DFT results

Crystal, Symmetry, Case, Functional, Remark, Result, experiment
gamma-TiCu, P4/nmm, at 12 GPa, r2SCAN meta-GGA, -, calculated band gap 0.00 eV, -
ordered CdI1.5Cl0.5, #166, biaxially strained by +0.8% in the (0001) plane, PBE+D3(BJ), -, lowest optical phonon at the zone centre (negative if imaginary) 36.56 cm⁻¹; mean electronic relative permittivity 4.741; long-wavelength refractive index (mean over directions) 2.177, -
Fe3Co2Ni, #123, uniaxially strained by +2% along [001], DFT-LDA, -, mean transverse strain -0.935 %, -
NiCoSn2, #191, -, MACE-MPA-0 (machine-learned potential), -, lowest optical phonon at the zone centre (negative if imaginary) 64.47 cm⁻¹, -
Ru2Ni2SiGe, P3m1, -, DFT (PBE), -, density 9.242 g/cm³; mean distance to the nearest neighbour 2.446 Å; lattice constant a 4.108 Å; lattice constant c 5.167 Å; mean distance from the Ru site to its first shell of neighbours 2.674 Å, -
TaWSe4, P-6m2, +0.5% biaxial strain in the (0001) plane, PBE+D3(BJ), -, volume 20.6 Å³ per atom, -
ordered MgSi0.25Ge0.75, #38, -, DFT (PBEsol), -, density of states within about 0.2 eV of the Fermi level 0.366 states/eV per atom, -
LaScTaNbO8, P2, -, MS2, -, electron effective mass 2.14 electron masses, -
Ba2HfZrO6, #123, -, WC, -, calculated smallest direct gap 3.402 eV, -
T2-Mo5B2Si, -, -, r2SCAN meta-GGA, -, lattice constant a 6.021 Å; lattice constant c 11.10 Å; density 8.742 g/cm³; mean distance to the nearest neighbour 2.292 Å; shortest distance from B to its first shell of neighbours 2.039 Å; longest distance from B to its first shell of neighbours 2.400 Å, "a = 6.013, c = 11.032 Å (diffraction), density 8.8 g/cm³ (T2, tetragonal D8)"
V6PtSi, #200, -, DFT (PBE), -, lowest optical phonon at the zone centre (negative if imaginary) 120.2 cm⁻¹, -
CSi7, #156, at a pressure of 3 GPa, DFT (PBEsol), -, lattice constant a 3.592 Å; lattice constant c 12.12 Å; density 2.557 g/cm³; mean distance to the nearest neighbour 2.160 Å; shortest distance from Si to its first shell of neighbours 1.910 Å; longest distance from Si to its first shell of neighbours 2.334 Å, -
TlLiOS, #129, -, r2SCAN meta-GGA, doubtful: it includes the strain energy of another functional's geometry, formation energy -0.71 eV per atom, -
ordered Sc0.5Ga0.5N, #8, biaxially strained by -1.5% in the (001) plane, DFT-LDA, -, "hole mass (harmonic mean over directions) 0.518 m_e; energy relative to the unstrained cell 4.857 meV/atom; mean in-plane stress, positive in tension -4.321 GPa", -
CoCu3, Pmmm, +3% biaxial strain in the (001) plane, DFT (PBEsol), -, longest distance from Cu to its first shell of neighbours 2.567 Å; strain normal to the (001) plane -2.062 %, -
Hf2ZrTiO8, I-4, -, DFT (PBEsol), -, formation energy -3.42 eV per atom, -